Calculated properties

AlGaIn₂P₄ (space group No. 156) by r2SCAN+D4 (remark: doubtful: it includes the strain energy of another functional's geometry) => E_form -0.45 eV/atom
TiTaNbRh (space group F-43m) by PET-OMAD-S (machine-learned potential) => E_form -0.33 eV/atom
CuTeTl (space group No. 129) by rVV10 => computed electronic band gap 0.00 eV
NbPt₂ (space group No. 63) by r2SCAN+SOC => E_form -0.72 eV/atom
Nb₅Ti (space group No. 65) by HSE06 => D(E) averaged from about 0.2 eV below to about 0.2 eV above E_F 1.101 states/eV per atom, polycrystalline shear modulus in the Voigt-Reuss-Hill approximation 39.62 GPa, modulus of elasticity (Hill average) 110.3 GPa, ν_H 0.392, polycrystalline longitudinal sound velocity 5.264 km/s, polycrystalline transverse sound velocity 2.223 km/s
CNTiZr (space group No. 160) by r²SCAN => D(E) averaged from about 0.2 eV below to about 0.2 eV above E_F 0.296 states/eV per atom, mean Fermi speed 6.766 10⁵ m/s, isotropically averaged Drude plasma energy 6.097 eV, in-plane Drude plasma frequency 6.051 eV, free-carrier plasma energy in the c direction 6.190 eV, ρ × λ (directional average) 9.868 10⁻¹⁶ Ω m²
BaO₈Sb₂Zr (space group No. 164) by SevenNet-l3i5 (machine-learned potential) => bulk modulus B 50 GPa
KGaSnS4 (space group I-4), +1.5% biaxial strain in the (001) plane by CAM-B3LYP => computed electronic band gap 6.10 eV [lab value: unstrained KGaSnS4 (cubic, Pa-3): band gap 2.1 eV]
OTa (space group No. 166), under 8 GPa by HISS => min. optical phonon freq. at Γ (imag. as negative) 258.3 cm-1
O₄VY (space group No. 141), +0.5% [001] uniaxial strain by HSE06 => computed lowest direct bandgap 4.423 eV [lab value: unstrained O4VY (zircon, I41/amd): band gap 3.8 eV (single crystal, optical absorption and reflectance)]
ScSn (space group No. 63) by TM => atomic volume 23.2 Å³/atom
PdZn (space group No. 198) by PBEsol => computed electronic band gap 0.00 eV
O₈Si₂TaY (space group No. 119) by LDA (remark: doubtful: it includes the strain energy of another functional's geometry) => E_form -3.38 eV/atom
FPdSe₂ (space group No. 20) by MACE-MPA-0 (machine-learned potential) => min. optical phonon freq. at Γ (imag. as negative) 40.60 cm-1
Pt₃V₂Zn (space group No. 123), +1.5% [001] uniaxial strain by HSE06 (remark: without LO-TO splitting) => highest optical phonon frequency at Γ 309 cm-1
MoPt4 (space group I4/m), -1% biaxial strain in the (001) plane by PBEsol => D(E) averaged from about 0.2 eV below to about 0.2 eV above E_F 0.899 states/eV per atom, strain energy 3.908 meV per atom, average in-plane stress (σ_xx + σ_yy)/2 (tensile > 0) -4.263 GPa
SrZn2O3 (space group Cmmm) by HSE06 => atomic volume 14.0 Å³/atom
Sr5TeSe4 (space group I4/mmm), at 1 GPa by optB88-vdW => atomic volume 31.6 Å³/atom
C₃Ga₅N (space group No. 186) by PBEsol => atomic volume 12.1 Å³/atom
Ag₃SrZn₂ (space group No. 191), using the SrMg₂Ag₃ cell parameters by r²SCAN => c-axis resistivity scaling figure of merit (ρ_0λ) 9.609 10⁻¹⁶ Ω m²
C₆Si₄TaTi (space group No. 156) by r²SCAN => E_form -0.19 eV/atom
Br₄CdCl₂IrRb (space group No. 5), +2.4% biaxial strain parallel to (100) by PBEsol => computed lowest direct bandgap 1.920 eV
C₃Si₂Ta (space group No. 156) by HSE06 => min. optical phonon freq. at Γ (imag. as negative) 83.49 cm-1
RbCeS2 (space group R-3m), +2.4% uniaxial strain along [1-100] by PBEsol+SOC => maximum site-projected spin moment 0.875 μ_B, max. abs. orbital moment on a single atom 0.703 μ_B